DFT results

| Compound | Space group | System | Functional | Cell volume per atom [Å³ per atom] | experiment |
|---|---|---|---|---|---|
| L21 MnCo$_2$Si | - | (111) plane strained biaxially by -2% | DFT (r2SCAN) | 11 | unstrained MnCo2Si (Fm-3m): volume 11.09 Å³/atom (diffraction) |
| Cr2Mn | C2/m | - | DFT-PBEsol | 11 | - |